First-principles data

tetragonal Rh₈CuNi intermetallic (P4/mmm, No. 123), at 4 GPa
functional: DFT-PBEsol
reflectance at 589 nm: 80.45 %
refractive index at 589 nm: 2.113
absorption index k at 589 nm: 5.792
refractive index at 193 nm: 0.777
absorption index k at 193 nm: 2.053

cubic Rb₂TeCl₆ (Fm-3m, No. 225), lattice parameters set to Rb₂TeBr₆ values
functional: r2SCAN0
calculated energy band gap: 4.51 eV
experimental value: unstrained Rb2TeCl6 (Fm-3m): optical gap = 2.38 eV (300 K, diffuse reflectance)